Relaxed structures from a DFT study of interstitial Cr in ZnSe (F-43m)

They can include metastable forms and reference structures, such as a clean host or a free molecule. Learned potentials proposed many of the starting structures, and made any amorphous part.

A periodic cell (CrSe27Zn27, charge +1, atomic moments summing to 4.1 μB), relaxed in r2SCAN with forces of up to 0.10 eV/Å left:
55
Lattice="-8.4998 0 8.4998 0 8.4998 8.4998 -8.4998 8.4998 0" pbc="T T T"
Se -4.318 4.289 4.17
Se -7.044 7.016 4.184
Se -9.924 9.907 4.238
Zn -2.951 2.944 5.538
Zn -8.388 8.404 5.536
Zn -5.675 5.659 5.697
Se -7.095 4.231 7.071
Se -9.92 7.086 7.065
Se -4.247 7.072 7.068
Se -12.754 9.905 7.062
Cr -9.948 9.898 7.054
Se -7.089 9.904 7.068
Se -9.925 12.729 7.062
Zn -5.68 2.84 8.497
Zn -8.495 5.662 8.491
Zn -2.853 5.662 8.496
Zn -5.665 8.477 8.492
Zn -11.458 8.388 8.593
Zn -8.408 11.429 8.575
Se -9.915 4.231 9.891
Se -12.808 7.012 9.947
Se -7.085 7.069 9.901
Se -15.594 9.904 9.895
Se -9.922 9.9 9.889
Se -4.245 9.896 9.892
Se -12.758 12.739 9.902
Se -7.041 12.778 9.949
Se -9.925 15.574 9.892
Zn -8.49 2.84 11.308
Zn -11.289 5.657 11.312
Zn -5.673 5.661 11.315
Zn -14.174 8.533 11.315
Zn -8.496 8.478 11.317
Zn -2.849 8.477 11.311
Zn -11.352 11.337 11.318
Zn -5.677 11.264 11.31
Zn -8.557 14.154 11.312
Se -9.919 7.073 12.738
Se -12.75 9.904 12.735
Se -7.097 9.895 12.739
Se -15.584 12.739 12.73
Se -9.928 12.73 12.738
Se -12.757 15.568 12.73
Zn -8.492 5.662 14.134
Zn -5.679 8.476 14.137
Zn -14.164 11.338 14.133
Zn -11.348 14.161 14.137
Zn -11.336 8.497 14.151
Zn -8.511 11.324 14.152
Se -9.922 9.904 15.565
Se -12.747 12.731 15.56
Se -15.596 15.573 15.563
Zn -14.177 14.152 16.931
Zn -8.51 8.498 16.977
Zn -11.335 11.324 16.976

A periodic cell (CrSe27Zn27, charge +3, atomic moments summing to 2.6 μB), relaxed in r2SCAN with forces of up to 0.16 eV/Å left:
55
Lattice="-8.4998 0 8.4998 0 8.4998 8.4998 -8.4998 8.4998 0" pbc="T T T"
Zn -2.821 0.178 2.789
Zn -5.622 2.842 2.793
Zn -8.286 5.669 2.78
Se -4.227 4.231 4.199
Se -7.045 7.09 4.234
Se -9.878 9.907 4.229
Zn -2.825 2.841 5.592
Zn -5.623 5.649 5.591
Zn -8.468 8.503 5.64
Zn -8.385 2.743 5.725
Zn -5.805 0.148 5.769
Zn -11.331 5.669 5.828
Se -7.068 4.277 7.037
Se -4.264 7.094 7.012
Se -7.066 9.909 7.039
Se -9.881 12.704 7.013
Se -9.873 7.089 7.066
Se -12.699 9.898 7.053
Zn -2.81 5.673 8.24
Zn -8.335 0.15 8.302
Zn -5.768 2.735 8.339
Zn -5.667 8.504 8.439
Zn -8.479 11.313 8.448
Zn -11.308 2.843 8.486
Zn -8.512 5.647 8.486
Zn -14.119 5.652 8.491
Zn -11.32 8.461 8.492
Se -7.091 7.092 9.844
Se -4.256 9.909 9.849
Se -9.904 4.231 9.882
Se -12.726 7.056 9.881
Se -15.552 9.898 9.909
Se -9.886 9.889 9.861
Se -7.046 12.703 9.855
Se -12.735 12.761 9.869
Se -9.914 15.529 9.885
Zn -8.512 2.841 11.285
Zn -11.317 5.652 11.288
Zn -5.863 5.67 11.297
Zn -14.117 8.459 11.288
Zn -8.515 8.464 11.292
Zn -11.321 11.173 11.287
Cr -11.313 14.143 11.289
Se -9.905 7.057 12.698
Se -12.746 9.887 12.72
Se -7.079 9.903 12.671
Se -15.59 12.703 12.726
Se -9.886 12.745 12.725
Se -12.719 15.525 12.694
Zn -8.514 5.657 14.089
Zn -11.313 8.463 14.088
Zn -14.157 11.313 14.128
Se -9.935 9.9 15.528
Se -15.564 15.522 15.542
Se -12.752 12.701 15.566

A periodic cell (CrSe27Zn27, charge +2, atomic moments summing to 3.4 μB), relaxed in r2SCAN:
55
Lattice="-8.4998 0 8.4998 0 8.4998 8.4998 -8.4998 8.4998 0" pbc="T T T"
Zn -0.128 0.143 0.129
Zn -2.776 2.772 0.087
Zn -5.679 5.687 0.147
Zn -2.735 0.143 2.735
Zn -0.087 2.772 2.772
Zn -5.673 2.869 2.859
Zn -8.493 5.674 2.871
Zn -2.859 5.667 2.862
Zn -5.678 8.484 2.869
Se -4.263 4.255 4.267
Se -7.09 7.075 4.269
Se -9.918 9.918 4.296
Zn -5.68 0.205 5.678
Zn -8.501 2.869 5.684
Zn -2.857 2.868 5.675
Zn -11.22 5.689 5.68
Zn -5.678 5.672 5.68
Zn -0.142 5.689 5.681
Zn -8.492 8.483 5.68
Zn -2.866 8.485 5.678
Zn -5.676 11.188 5.678
Se -7.093 4.255 7.095
Se -9.915 7.1 7.119
Se -4.264 7.076 7.093
Se -12.732 9.945 7.125
Se -7.114 9.898 7.118
Se -9.936 12.742 7.11
Zn -5.685 2.868 8.5
Zn -8.5 5.667 8.498
Zn -2.868 5.674 8.493
Zn -11.332 8.518 8.528
Zn -5.678 8.483 8.492
Zn -8.518 11.338 8.518
Se -9.929 4.268 9.93
Se -12.738 7.1 9.948
Se -7.119 7.102 9.915
Se -15.563 9.918 9.941
Se -9.929 9.929 9.929
Se -4.294 9.918 9.922
Se -12.75 12.74 9.922
Se -7.109 12.741 9.941
Se -9.93 15.56 9.934
Zn -5.677 5.692 11.213
Zn -8.529 8.519 11.331
Zn -11.339 11.34 11.339
Se -9.942 7.1 12.742
Se -12.738 9.898 12.741
Se -7.125 9.946 12.733
Se -15.609 12.703 12.746
Se -9.922 12.741 12.753
Se -12.751 15.622 12.752
Cr -14.18 14.211 14.175
Se -9.938 9.92 15.566
Se -12.745 12.705 15.617
Se -15.604 15.619 15.614

A periodic cell (CrSe27Zn27, charge +1, atomic moments summing to 4.1 μB), relaxed in r2SCAN with forces of up to 0.13 eV/Å left:
55
Lattice="-8.4998 0 8.4998 0 8.4998 8.4998 -8.4998 8.4998 0" pbc="T T T"
Zn 0 -0.001 0.001
Zn -2.82 2.819 0.006
Zn -5.682 5.681 0.006
Zn -2.819 0.009 2.821
Zn -5.665 2.843 2.839
Zn -8.5 5.68 2.82
Zn -2.835 5.664 2.839
Zn -5.679 8.497 2.823
Zn -8.502 11.317 2.822
Se -7.078 7.071 4.247
Se -9.921 9.916 4.25
Se -4.25 4.248 4.252
Zn -8.498 8.5 5.619
Zn -5.681 0.008 5.682
Zn -8.499 2.819 5.681
Zn -2.837 2.842 5.663
Zn -5.666 5.664 5.663
Zn -2.822 8.497 5.68
Zn -8.501 14.18 5.683
Zn -11.226 5.784 5.774
Zn -5.778 11.231 5.78
Se -7.077 4.238 7.079
Se -9.859 7.13 7.144
Se -4.244 7.07 7.079
Se -12.752 9.917 7.079
Se -7.13 9.858 7.137
Se -9.92 12.746 7.08
Zn -5.681 2.818 8.496
Zn -8.5 5.611 8.502
Zn -2.817 5.68 8.497
Zn -11.386 8.5 8.504
Zn -5.612 8.5 8.5
Zn -8.501 11.376 8.502
Se -9.921 4.237 9.926
Se -12.754 7.071 9.926
Se -7.138 7.131 9.862
Se -15.585 9.908 9.916
Se -9.869 9.86 9.873
Se -4.246 9.918 9.926
Se -12.753 12.747 9.927
Se -7.078 12.747 9.924
Se -9.916 15.582 9.917
Zn -5.772 5.781 11.229
Zn -11.227 11.235 11.224
Zn -8.502 8.5 11.385
Se -15.574 12.745 12.75
Se -9.921 7.071 12.758
Se -12.749 9.924 12.753
Se -7.077 9.917 12.755
Cr -12.752 12.749 12.759
Se -9.924 12.746 12.755
Se -12.748 15.57 12.752
Se -9.913 9.908 15.589
Se -12.746 12.746 15.578
Se -15.583 15.581 15.586

A periodic cell (CrSe27Zn27, charge +3, atomic moments summing to 2.6 μB), relaxed in r2SCAN with forces of up to 0.14 eV/Å left:
55
Lattice="-8.4998 0 8.4998 0 8.4998 8.4998 -8.4998 8.4998 0" pbc="T T T"
Zn -2.747 2.771 0.113
Zn -0.173 0.176 0.167
Zn -5.69 5.693 0.221
Zn -2.692 0.176 2.688
Zn -0.133 2.751 2.73
Zn -5.672 2.864 2.877
Zn -8.476 5.674 2.882
Zn -2.875 5.668 2.878
Zn -5.679 8.482 2.881
Se -4.267 4.252 4.273
Se -7.086 7.079 4.276
Se -9.917 9.918 4.305
Zn -5.682 0.195 5.679
Zn -8.484 2.865 5.683
Zn -2.876 2.866 5.678
Zn -11.14 5.696 5.666
Zn -5.677 5.672 5.683
Zn -0.225 5.69 5.685
Zn -8.478 8.482 5.684
Zn -2.878 8.486 5.682
Zn -5.679 11.193 5.676
Se -7.09 4.252 7.092
Se -9.906 7.113 7.129
Se -4.268 7.081 7.09
Se -12.74 9.929 7.12
Se -7.105 9.911 7.112
Se -9.951 12.724 7.12
Zn -5.683 2.866 8.484
Zn -8.485 5.67 8.486
Zn -2.879 5.675 8.48
Zn -11.331 8.527 8.531
Zn -5.675 8.486 8.482
Zn -8.518 11.334 8.522
Se -9.93 4.298 9.931
Se -7.129 7.119 9.906
Se -15.559 9.92 9.943
Se -9.93 9.932 9.929
Se -4.295 9.924 9.919
Se -12.738 12.723 9.907
Se -9.926 15.541 9.933
Se -12.73 7.112 9.956
Se -7.113 12.722 9.956
Zn -5.668 5.697 11.127
Zn -8.533 8.531 11.33
Zn -11.337 11.333 11.34
Se -9.953 7.116 12.732
Se -12.747 9.908 12.749
Se -7.118 9.931 12.74
Se -9.904 12.725 12.743
Se -15.598 12.78 12.755
Se -12.78 15.546 12.78
Cr -14.174 14.152 14.178
Se -9.94 9.925 15.562
Se -12.744 12.769 15.615
Se -15.577 15.54 15.579

A periodic cell (CrSe64Zn64, charge +2, atomic moments summing to 3.4 μB), relaxed in r2SCAN:
129
Lattice="-11.333 0 11.333 0 11.333 11.333 -11.333 11.333 0" pbc="T T T"
Zn -0.014 0.024 0.018
Zn -2.822 2.821 0.016
Zn -8.534 8.53 0.005
Zn -2.824 0.024 2.822
Zn -0.013 2.821 2.822
Zn -5.652 2.865 2.827
Zn -8.497 5.679 2.845
Zn -2.826 5.666 2.84
Zn -11.342 8.509 2.839
Zn -5.669 8.495 2.847
Zn -8.517 11.313 2.828
Se -4.247 4.268 4.255
Se -7.084 7.085 4.253
Se -9.921 9.901 4.255
Se -12.751 12.753 4.258
Zn -5.638 0.087 5.639
Zn -8.535 14.093 5.636
Zn -8.501 2.874 5.668
Zn -2.817 2.868 5.657
Zn -11.338 5.683 5.675
Zn -5.667 5.681 5.67
Zn -8.501 8.494 5.671
Zn -2.829 8.492 5.675
Zn -11.352 11.31 5.655
Zn -5.667 11.302 5.67
Se -7.084 4.268 7.084
Se -9.924 7.085 7.084
Se -4.243 7.084 7.084
Se -12.783 9.89 7.082
Se -7.083 9.901 7.084
Se -9.927 12.714 7.084
Se -15.572 12.789 7.087
Se -12.717 15.614 7.081
Zn -8.541 0.094 8.537
Zn -11.356 2.871 8.512
Zn -5.667 2.874 8.499
Zn -8.502 5.681 8.498
Zn -2.829 5.681 8.493
Zn -11.339 8.493 8.493
Zn -5.665 8.494 8.497
Zn -8.499 11.303 8.497
Zn -2.815 11.309 8.514
Zn -14.14 11.378 8.468
Zn -11.362 14.128 8.466
Zn -5.63 14.092 8.533
Zn -16.919 8.739 8.626
Zn -8.593 16.774 8.633
Se -9.922 4.269 9.914
Se -12.776 7.079 9.9
Se -7.083 7.085 9.915
Se -9.923 9.899 9.912
Se -4.245 9.9 9.914
Se -7.084 12.717 9.923
Se -18.414 12.788 9.926
Se -12.749 12.75 9.925
Se -15.575 15.605 9.915
Se -12.722 18.423 9.899
Se -15.512 10.008 9.998
Se -9.988 15.487 9.998
Zn -8.517 2.867 11.343
Zn -16.967 5.651 11.333
Zn -11.343 5.667 11.329
Zn -5.67 5.679 11.321
Zn -8.498 8.495 11.321
Zn -2.824 8.508 11.329
Zn -11.324 11.325 11.323
Zn -5.65 11.313 11.34
Zn -14.175 14.18 11.323
Zn -14.144 8.476 11.364
Zn -17.039 11.379 11.369
Zn -8.459 14.126 11.371
Zn -11.356 17.026 11.362
Se -15.59 7.08 12.748
Se -18.416 9.895 12.74
Se -9.926 12.751 12.75
Se -12.749 15.58 12.75
Se -7.082 15.609 12.737
Se -9.909 18.422 12.747
Se -12.75 4.253 12.752
Se -9.91 7.081 12.754
Se -12.75 9.921 12.75
Se -7.084 9.895 12.762
Se -21.241 12.753 12.752
Se -15.574 12.751 12.75
Se -4.259 12.753 12.751
Se -18.418 15.611 12.765
Se -15.591 18.421 12.754
Se -12.751 21.251 12.752
Zn -11.359 8.476 14.137
Zn -8.463 11.379 14.131
Zn -17.04 14.126 14.13
Zn -14.143 17.027 14.137
Zn -8.534 5.653 14.169
Zn -5.631 8.53 14.162
Zn -14.176 11.326 14.176
Zn -11.325 14.181 14.176
Se -9.991 10.008 15.503
Se -15.512 15.489 15.504
Se -12.724 7.077 15.602
Se -15.575 9.898 15.588
Se -18.414 12.717 15.579
Se -12.751 12.75 15.576
Se -7.089 12.787 15.576
Se -21.238 15.558 15.583
Se -9.925 15.605 15.586
Se -12.777 18.424 15.601
Se -15.6 21.282 15.583
Se -18.414 18.421 15.674
Zn -8.587 8.736 16.873
Zn -16.91 16.778 16.866
Zn -11.362 11.377 17.033
Zn -14.138 14.129 17.034
Zn -22.631 16.98 16.97
Zn -14.198 19.87 16.962
Se -12.717 9.888 18.42
Se -15.571 12.714 18.418
Se -9.931 12.791 18.416
Se -18.415 15.517 18.418
Se -12.786 15.617 18.42
Se -21.104 18.415 18.423
Cr -18.421 18.411 18.419
Se -15.734 18.421 18.413
Se -18.421 21.324 18.419
Zn -14.206 16.985 19.864
Zn -22.634 19.868 19.872
Se -12.75 12.753 21.246
Se -18.42 18.417 21.162
Se -15.594 15.558 21.254
Se -21.237 21.282 21.255

A periodic cell (CrSe64Zn64, charge +1, atomic moments summing to 4 μB), relaxed in r2SCAN:
129
Lattice="-11.333 0 11.333 0 11.333 11.333 -11.333 11.333 0" pbc="T T T"
Zn -2.834 0.004 2.833
Zn -5.653 2.834 2.834
Zn -8.495 5.676 2.84
Zn -11.336 8.519 2.834
Zn -5.668 8.503 2.833
Se -12.751 12.749 4.249
Se -4.251 4.252 4.251
Se -7.083 7.086 4.252
Se -9.916 9.918 4.251
Zn -8.502 2.834 5.681
Zn -2.834 2.834 5.652
Zn -11.337 5.669 5.681
Zn -5.668 5.67 5.667
Zn -8.502 8.504 5.668
Zn -2.835 8.503 5.667
Zn -11.336 11.336 5.654
Zn -5.668 11.337 5.667
Se -7.085 4.252 7.083
Se -9.918 7.084 7.083
Se -4.253 7.086 7.083
Se -12.742 9.905 7.072
Se -7.083 9.917 7.083
Se -9.91 12.741 7.075
Se -15.597 12.759 7.071
Se -12.762 15.594 7.073
Zn -14.26 11.243 8.408
Zn -11.335 14.171 8.415
Zn -8.502 0.003 8.5
Zn -11.335 2.836 8.504
Zn -5.684 2.834 8.5
Zn -14.168 5.668 8.501
Zn -8.503 5.668 8.501
Zn -2.841 5.676 8.494
Zn -11.336 8.489 8.501
Zn -5.669 8.503 8.5
Zn -8.497 11.331 8.495
Se -9.917 4.251 9.916
Se -12.751 7.082 9.917
Se -7.085 7.083 9.915
Se -15.597 9.904 9.926
Se -9.909 9.908 9.909
Se -4.251 9.917 9.916
Se -18.419 12.749 9.917
Se -12.813 12.693 9.858
Se -7.075 12.741 9.909
Se -15.596 15.593 9.906
Se -9.863 15.644 9.864
Se -12.762 18.429 9.906
Zn -11.334 0.007 11.334
Zn -14.164 2.835 11.333
Zn -8.506 2.836 11.333
Zn -16.987 5.669 11.332
Zn -11.334 5.665 11.333
Zn -5.684 5.669 11.335
Zn -19.834 8.519 11.332
Zn -14.168 8.488 11.332
Zn -8.502 8.488 11.334
Zn -2.835 8.519 11.335
Zn -17.015 11.335 11.332
Zn -11.335 11.252 11.335
Zn -5.654 11.335 11.335
Cr -11.322 14.146 11.325
Zn -14.254 14.169 11.333
Zn -8.415 14.17 11.335
Zn -11.333 17.094 11.332
Se -7.073 9.904 12.741
Se -15.594 18.426 12.739
Se -12.751 4.25 12.751
Se -15.584 7.084 12.751
Se -9.917 7.082 12.75
Se -18.418 9.918 12.751
Se -12.76 9.906 12.76
Se -21.25 12.749 12.751
Se -15.595 12.741 12.759
Se -9.858 12.692 12.814
Se -4.25 12.749 12.751
Se -18.42 15.583 12.751
Se -12.799 15.635 12.8
Se -7.074 15.593 12.762
Se -9.907 18.429 12.761
Se -12.752 21.252 12.751
Zn -11.334 2.835 14.163
Zn -14.166 5.668 14.165
Zn -8.502 5.669 14.166
Zn -11.333 8.488 14.167
Zn -19.835 11.338 14.166
Zn -14.175 11.33 14.171
Zn -17.016 14.171 14.167
Zn -17 19.834 14.172
Zn -8.41 11.243 14.259
Zn -11.335 14.169 14.254
Zn -14.254 17.088 14.251
Se -12.753 7.083 15.584
Se -15.586 9.916 15.585
Se -9.927 9.904 15.596
Se -18.418 12.75 15.584
Se -12.761 12.739 15.593
Se -7.072 12.759 15.596
Se -21.25 15.583 15.582
Se -15.593 15.574 15.592
Se -9.907 15.594 15.594
Se -18.416 18.415 15.583
Se -12.742 18.426 15.592
Se -15.583 21.248 15.582
Zn -11.333 5.668 16.985
Zn -11.334 11.335 17.014
Zn -19.835 14.17 16.986
Zn -14.168 14.171 17.014
Zn -17 17.007 16.998
Zn -19.827 19.833 17
Zn -14.174 19.833 16.999
Zn -17 22.66 16.999
Se -12.753 9.917 18.417
Se -9.917 12.749 18.418
Se -15.584 12.75 18.417
Se -18.407 15.574 18.406
Se -12.752 15.583 18.419
Se -21.261 18.427 18.406
Se -15.584 18.414 18.416
Se -18.418 21.249 18.416
Zn -19.744 17.093 19.742
Zn -11.333 8.518 19.833
Zn -14.167 11.338 19.834
Zn -16.988 14.17 19.834
Zn -17.001 19.833 19.825
Se -12.751 12.749 21.249
Se -21.25 21.252 21.25
Se -15.583 15.583 21.25
Se -18.406 18.427 21.261

A periodic cell (CrSe64Zn64, charge +3, atomic moments summing to 2.7 μB), relaxed in r2SCAN:
129
Lattice="-11.333 0 11.333 0 11.333 11.333 -11.333 11.333 0" pbc="T T T"
Se -12.853 12.852 4.147
Se -4.252 4.255 4.239
Se -6.984 6.988 4.152
Se -9.918 9.919 4.359
Zn -8.315 8.35 5.488
Zn -11.506 11.522 5.495
Zn -2.879 2.883 5.701
Zn -5.625 5.633 5.702
Se -7.099 4.261 7.084
Se -4.252 7.101 7.082
Se -9.92 7.207 7.082
Se -12.643 9.918 7.083
Cr -9.928 9.918 7.081
Se -7.186 9.919 7.084
Se -9.917 12.641 7.084
Se -15.584 12.742 7.083
Se -12.737 15.584 7.082
Zn -5.675 2.841 8.516
Zn -8.459 5.664 8.541
Zn -5.646 8.466 8.542
Zn -14.197 11.387 8.546
Zn -11.381 14.198 8.547
Zn -14.163 17.013 8.515
Zn -11.515 8.342 8.682
Zn -8.33 11.512 8.669
Se -9.918 9.918 9.811
Se -9.915 4.261 9.901
Se -7.068 7.077 9.931
Se -15.582 9.919 9.904
Se -4.25 9.921 9.904
Se -18.423 12.748 9.91
Se -12.761 12.762 9.928
Se -15.583 15.587 9.912
Se -9.915 15.584 9.904
Se -12.743 18.425 9.91
Se -12.85 6.985 10.017
Se -6.984 12.848 10.017
Zn -8.483 2.84 11.325
Zn -17.004 11.359 11.329
Zn -11.349 17.012 11.33
Zn -14.162 19.823 11.328
Zn -11.297 5.631 11.375
Zn -14.21 8.539 11.377
Zn -8.457 8.465 11.353
Zn -5.624 11.301 11.376
Zn -11.378 11.384 11.362
Zn -14.189 14.197 11.355
Zn -8.535 14.214 11.377
Zn -16.976 16.984 11.357
Se -12.761 4.254 12.748
Se -15.584 7.076 12.75
Se -9.918 7.101 12.747
Se -12.737 9.918 12.749
Se -7.097 9.92 12.749
Se -21.25 12.742 12.749
Se -4.251 12.764 12.749
Se -12.745 15.587 12.75
Se -15.583 18.426 12.75
Se -18.43 9.92 12.752
Se -9.916 12.74 12.751
Se -15.583 12.751 12.75
Se -18.421 15.587 12.75
Se -7.074 15.587 12.751
Se -9.915 18.435 12.753
Se -12.737 21.254 12.75
Zn -11.298 2.883 14.121
Zn -16.956 8.54 14.123
Zn -2.88 11.301 14.121
Zn -19.787 11.388 14.137
Zn -16.978 14.197 14.145
Zn -14.192 16.983 14.142
Zn -8.536 16.965 14.125
Zn -11.378 19.798 14.145
Zn -14.157 5.683 14.176
Zn -11.327 8.512 14.189
Zn -8.506 11.332 14.189
Zn -14.162 11.359 14.17
Zn -11.35 14.172 14.174
Zn -5.679 14.162 14.177
Zn -19.817 17.013 14.169
Zn -17.005 19.823 14.17
Se -12.746 7.09 15.587
Se -15.583 9.919 15.596
Se -9.917 9.92 15.589
Se -12.743 12.747 15.59
Se -18.404 12.762 15.573
Se -7.09 12.751 15.589
Se -21.251 15.584 15.596
Se -15.583 15.587 15.589
Se -9.918 15.593 15.599
Se -18.423 18.425 15.59
Se -12.766 18.409 15.567
Se -15.583 21.254 15.596
Zn -11.327 5.695 17.006
Zn -14.144 8.512 17.006
Zn -8.504 8.51 17.004
Zn -11.328 11.335 17.005
Zn -5.69 11.332 17.006
Zn -16.968 11.385 16.955
Zn -19.785 14.199 16.951
Zn -14.159 14.172 16.983
Zn -8.508 14.156 17.007
Zn -17.003 17.012 16.984
Zn -11.378 16.993 16.955
Zn -14.189 19.797 16.955
Se -12.743 9.92 18.417
Se -15.581 12.741 18.418
Se -9.916 12.75 18.416
Se -18.429 15.583 18.419
Se -12.734 15.593 18.415
Se -21.249 18.425 18.417
Se -15.581 18.434 18.419
Se -18.422 21.253 18.417
Zn -11.329 8.51 19.829
Zn -14.143 11.332 19.827
Zn -8.505 11.336 19.828
Zn -16.957 14.213 19.799
Zn -11.326 14.156 19.826
Zn -19.84 17.028 19.827
Zn -14.21 16.963 19.797
Zn -17.023 19.845 19.827
Se -12.743 12.751 21.244
Se -18.42 18.424 21.247
Se -21.249 21.253 21.244
Se -15.582 15.586 21.26
Zn -11.327 11.333 22.643
Zn -19.84 19.846 22.644
Zn -14.156 14.162 22.655
Zn -17.01 17.015 22.657

A periodic cell (CrSe27Zn27, charge +1, atomic moments summing to 4 μB), relaxed in r2SCAN with forces of up to 0.11 eV/Å left:
55
Lattice="-8.4998 0 8.4998 0 8.4998 8.4998 -8.4998 8.4998 0" pbc="T T T"
Zn -2.881 2.856 0.068
Zn -5.791 5.764 0.067
Zn -8.472 8.446 0.059
Zn -8.471 5.759 2.746
Zn -5.793 8.438 2.743
Zn -0.051 2.851 2.834
Zn -2.879 5.673 2.834
Se -4.293 4.26 4.239
Se -9.96 9.931 4.239
Se -7.125 7.091 4.256
Zn -8.469 2.847 5.659
Zn -2.878 2.853 5.652
Zn -5.699 5.673 5.657
Zn -0.055 5.674 5.656
Zn -11.374 5.763 5.658
Zn -2.88 8.445 5.657
Zn -8.552 8.532 5.654
Zn -5.781 11.35 5.66
Se -7.119 4.271 7.081
Se -9.946 7.108 7.083
Se -4.301 7.087 7.081
Se -12.791 9.934 7.066
Se -7.133 9.919 7.082
Se -9.961 12.76 7.068
Zn -5.698 2.853 8.476
Zn -8.539 5.691 8.494
Zn -2.878 5.672 8.477
Zn -11.379 8.534 8.474
Zn -5.715 8.513 8.493
Zn -8.555 11.353 8.476
Se -9.948 4.271 9.916
Se -12.776 7.096 9.905
Se -7.127 7.096 9.906
Se -15.627 9.946 9.902
Se -9.949 9.918 9.896
Se -4.3 9.917 9.913
Se -7.127 12.745 9.905
Se -12.803 12.771 9.898
Se -9.977 15.595 9.9
Zn -11.376 11.347 11.247
Zn -5.716 5.691 11.318
Zn -8.542 8.513 11.32
Zn -2.876 8.528 11.333
Zn -5.7 11.349 11.331
Se -9.954 7.087 12.731
Se -12.851 9.871 12.678
Se -7.12 9.921 12.729
Se -15.632 12.771 12.732
Se -9.905 12.816 12.688
Se -12.803 15.604 12.73
Cr -11.384 11.346 14.141
Zn -5.701 8.532 14.156
Se -9.909 9.878 15.629
Se -12.841 12.82 15.624
Se -15.628 15.595 15.553

A periodic cell (CrSe27Zn27, charge +3, net moment 3 μB), relaxed in HSE06:
55
Lattice="-8.4998 0 8.4998 0 8.4998 8.4998 -8.4998 8.4998 0" pbc="T T T"
Se -4.351 4.317 4.136
Se -7.009 6.978 4.15
Se -9.914 9.898 4.355
Zn -3.01 3.004 5.479
Zn -8.324 8.335 5.471
Zn -5.674 5.657 5.716
Se -7.102 4.23 7.064
Se -4.249 7.076 7.062
Se -9.924 7.196 7.06
Se -12.633 9.897 7.075
Cr -9.931 9.899 7.06
Se -7.207 9.901 7.056
Se -9.923 12.611 7.066
Zn -5.7 2.876 8.528
Zn -8.472 5.66 8.514
Zn -2.886 5.678 8.525
Zn -5.667 8.458 8.514
Zn -8.342 11.495 8.647
Zn -11.514 8.322 8.656
Se -9.935 9.898 9.777
Se -9.922 4.23 9.884
Se -7.083 7.065 9.904
Se -15.597 9.895 9.89
Se -4.246 9.899 9.887
Se -12.764 12.742 9.906
Se -9.92 15.577 9.891
Se -12.837 6.976 9.98
Se -7.002 12.812 9.989
Zn -8.461 2.876 11.287
Zn -11.27 5.655 11.314
Zn -5.675 5.661 11.314
Zn -14.172 8.547 11.314
Zn -8.474 8.458 11.319
Zn -2.876 8.457 11.305
Zn -5.676 11.239 11.312
Zn -11.386 11.371 11.338
Zn -8.577 14.155 11.313
Se -9.925 7.076 12.738
Se -12.747 9.895 12.74
Se -7.1 9.899 12.742
Se -15.582 12.741 12.725
Se -9.923 12.727 12.744
Se -12.763 15.565 12.723
Zn -8.462 5.679 14.101
Zn -5.682 8.457 14.111
Zn -14.147 11.372 14.102
Zn -11.378 14.154 14.108
Zn -11.325 8.502 14.162
Zn -8.519 11.312 14.16
Se -9.922 9.902 15.564
Se -12.742 12.728 15.566
Se -15.596 15.576 15.568
Zn -14.176 14.152 16.913
Zn -8.521 8.502 16.966
Zn -11.326 11.311 16.968

A periodic cell (CrSe27Zn27, charge +2, net moment 4 μB), relaxed in HSE06:
55
Lattice="-8.4998 0 8.4998 0 8.4998 8.4998 -8.4998 8.4998 0" pbc="T T T"
Zn -2.795 0.086 2.806
Zn -5.672 2.859 2.842
Zn -2.827 5.643 2.841
Zn -5.7 8.425 2.809
Se -4.25 4.245 4.252
Se -7.11 7.032 4.252
Se -9.887 9.958 4.255
Zn -8.502 8.498 5.609
Zn -5.706 0.086 5.697
Zn -2.83 2.86 5.661
Zn -5.673 5.643 5.663
Zn -2.798 8.424 5.696
Zn -11.254 5.904 5.79
Zn -5.757 11.107 5.804
Se -7.1 4.23 7.076
Se -4.256 7.036 7.095
Se -12.743 9.953 7.095
Se -9.902 12.754 7.079
Se -9.844 7.152 7.162
Se -7.15 9.825 7.16
Zn -8.499 0.007 8.502
Zn -11.301 2.827 8.494
Zn -5.698 2.827 8.509
Zn -8.501 5.607 8.501
Zn -11.4 8.499 8.498
Zn -5.6 8.497 8.505
Zn -8.501 11.38 8.502
Zn -11.299 14.18 8.504
Zn -5.701 14.18 8.499
Se -7.157 7.153 9.843
Se -9.848 9.826 9.846
Se -9.898 4.23 9.93
Se -12.742 7.036 9.911
Se -15.563 9.889 9.922
Se -4.256 9.953 9.909
Se -7.097 12.755 9.926
Se -9.933 15.605 9.916
Se -12.746 12.742 10.013
Zn -5.749 5.899 11.21
Zn -11.244 11.108 11.2
Zn -16.947 11.323 11.31
Zn -8.54 14.189 11.297
Zn -8.499 8.499 11.395
Se -10.073 12.742 12.742
Se -9.886 7.031 12.753
Se -12.747 9.842 12.754
Se -7.113 9.958 12.75
Se -15.425 12.74 12.765
Cr -12.749 12.737 12.754
Se -12.751 15.654 12.75
Zn -8.554 11.325 14.192
Zn -16.959 14.188 14.206
Se -12.751 12.742 15.492
Se -9.933 9.888 15.584
Se -15.565 15.605 15.588
